DFT results

K4AgAuP2 (C2/m), neutral Ag-site vacancy, 32 atoms per supercell; r2SCAN; calculated max. energy gap near E_F: 0.843 eV; calculated ε(lowest unoccupied) − ε(highest occupied): 0.092 eV
Sn2Ge3Te5 (Cm); HSE06; calculated max. energy gap near E_F: 0.712 eV; calculated ε(lowest unoccupied) − ε(highest occupied): 0.712 eV
(010) Y3Ir surface (Pnma), 4.6 Å slab; r2SCAN; calculated band gap E_g: 0.00 eV [experimental value: bulk Y3Ir (Pnma): band gap 0 eV (metallic, no gap)]
potassium magnesium chloride (KMgCl3) (P4/mbm), neutral Cl-site vacancy (4-fold site), 40 atoms per supercell; TASK; total magnetic moment per cell: 1 μ_B; maximum spin magnetic moment on a single atom: 0.036 μ_B